UCuP2 (I4/mmm): calculated and measured properties

Net moment: calculated: DFT (PBEsol) 0.401 μB/atom; AM05 0.386 μB/atom; v2-sregTM 0.477 μB/atom; r2SCAN meta-GGA 0.57 μB/atom; DFT-LDA 0.346 μB/atom; HSE06 hybrid DFT 0.495 μB/atom; LDA (VWN) 0.375 μB/atom; HSE12s 0.494 μB/atom; HISS 0.494 μB/atom; OFR2 0.439 μB/atom; DFT (PBE) 0.472 μB/atom | lab: 0.245 μB (saturation moment per atom, single crystal, magnetisation)
Lattice constant a: calculated: DFT (PBEsol) 3.722 Å | lab: 3.803 Å (tabulated in-plane U-U distance)